First-principles data

monoclinic ordered MgSn0.5Si0.5O3 (space group C2/m) was studied in DFT (r2SCAN) (remark: doubtful), where its directionally averaged hole effective mass (harmonic mean) equals 2.288 mₑ.
Within r2SCAN+rVV10, Hf4NiAl (space group I422) is found to have a mean density of states in a window of roughly ±0.2 eV centred on EF of 1.049 states/eV per atom.
Within PBEsol+U, orthorhombic ordered Mg0.5Cd0.25Zn0.25Te0.25Se0.75 (space group Pmm2) is found to have a calculated electronic band gap of 1.4 eV.
monoclinic ordered In0.5Ga0.5I3 (space group C2) (on the lattice of InGaAt6) was studied in r2SCAN+D3(BJ) (remark: without LO-TO splitting), where its ω_max(Γ) equals 170 cm^-1.
Cd2HfSnO6 (space group R3) (+3% biaxial strain in the (0001) plane) was studied in MACE-MPA-0 (machine-learned potential), where its strain energy equals 21.96 meV/atom and its direction-averaged in-plane stress σip (positive for tension) equals 8.933 GPa.
In the lab, SnTe (rock salt) shows a band gap of 0.18 eV (300 K, direct). Within vdW-DF3-opt2, hexagonal SnTe (space group P63mc) is found to have a calculated electronic band gap of 0.0 eV.
In the lab, ZnSiP2 (chalcopyrite, I-42d) shows a band gap of 2.1 eV (earlier experiments on single crystals). Within DFT (r2SCAN), chalcopyrite ZnSiP2 (space group I-42d) (+1% biaxial strain in the (100) plane) is found to have a calculated electronic band gap of 1.6 eV.
monoclinic Au4AgIn (space group C2/m) was studied in DFT (r2SCAN), where its mean density of states in a window of roughly ±0.2 eV centred on EF equals 0.291 states/eV per atom, its modulus of rigidity (Hill average) equals 19.56 GPa, its Young's modulus E in the Hill approximation equals 55.80 GPa, its Poisson's ratio (Hill) equals 0.427, its longitudinal wave speed cL in a polycrystal equals 3.146 km/s and its polycrystalline transverse sound velocity equals 1.124 km/s.